Simulation summary

formula  space group  system  theory  result  experimental value
HfSnO4  P2/c, monoclinic  -  HSE06  calculated direct band gap 5.25 eV  -
Na2Tl12TiNb6O24  C2/m, monoclinic  -  HSE06  calculated direct band gap 3.32 eV; calculated E_g^SOC 3.23 eV; theoretical density 5.93 g/cm3; decomposition energy (negative if stable) 32 meV per atom  -
TaW5ReS22  P1, triclinic  -  HSE06+D3  calculated direct band gap 2.14 eV; calculated E_g^SOC 1.88 eV; theoretical density 5.53 g/cm3; decomposition energy (negative if stable) 37 meV per atom  -
Cu2BeO2  I41/acd, tetragonal  -  r2SCAN  calculated direct band gap 1.75 eV  -
Li2MgMn3GeAs2  Cmme, orthorhombic  -  r2SCAN  calculated direct band gap 0.27 eV  -
TcGa2Sn  P21/c  -  r²SCAN+rVV10  calculated direct band gap 0.56 eV  -
HfTi2O6  I41/amd, tetragonal  -  HSE06  calculated direct band gap 3.83 eV  -
Sr3WO6  I41/a, tetragonal  without spin polarization  r²SCAN+U  calculated direct band gap 3.61 eV  -
Cs2Cu3SnF12  P21/c, monoclinic  -  HSE06  calculated direct band gap 4.92 eV  -
SrGa2O4  P21/c  -  HSE06  calculated direct band gap 4.92 eV; theoretical density 4.77 g/cm3; decomposition energy (negative if stable) -12 meV per atom  -
Cs3VO4  Pnma, orthorhombic  -  HSE06  calculated direct band gap 5.24 eV; theoretical density 4.46 g/cm3; decomposition energy (negative if stable) -138 meV per atom  -
FeGeO3  Pmma, orthorhombic  -  r²SCAN+U  calculated direct band gap 1.21 eV  -
ordered Ga1.5Al0.5O3  R3, rhombohedral  -  HSE06  calculated direct band gap 5.45 eV  Ga1.5Al0.5O3 (alloy, monoclinic beta, C2/m): band gap = 5.15 eV (film, XPS energy loss onset)
Mg4HgCd2ZnSb16  P1, triclinic  -  HSE06  calculated direct band gap 0.81 eV  -
zinc-blende Sn0.5Si0.5  -  -  HSE06  calculated direct band gap 1.29 eV  -
Ca3LaHfTa3O14  R-3m, rhombohedral  -  HSE06  calculated direct band gap 4.33 eV; theoretical density 6.86 g/cm3; decomposition energy (negative if stable) -6 meV per atom  -
Na2PdH4  Cmce, orthorhombic  -  HSE06  calculated direct band gap 1.30 eV  -
Ag2BeSiS4  I-4  -  HSE06  calculated direct band gap 3.53 eV; theoretical density 4.12 g/cm3; decomposition energy (negative if stable) 0 meV per atom  -
CaMgSn  F-43m, cubic  -  HSE06  calculated direct band gap 1.79 eV  -
InNbCl3  R-3  -  HSE06  calculated direct band gap 0.50 eV  -
GeO2  P-62c, hexagonal  -  HSE06  calculated direct band gap 5.38 eV; theoretical density 3.32 g/cm3; decomposition energy (negative if stable) 49 meV per atom  GeO2 (rutile, P42/mnm): band gap = 4.68 eV (10 K, optical absorption); GeO2 (α, tetragonal, P42/mnm): density = 6.239 g/cm³ (293 K)
Ba2Ca2Zn3As3F5  R-3m, rhombohedral  -  HSE06  calculated direct band gap 1.23 eV  -
Hg2SbAs2P  P21, monoclinic  -  HSE06  calculated direct band gap 0.75 eV  -
CuZnAlWN4  I-4  -  HSE06  calculated direct band gap 2.52 eV; theoretical density 7.00 g/cm3; decomposition energy (negative if stable) 111 meV per atom  -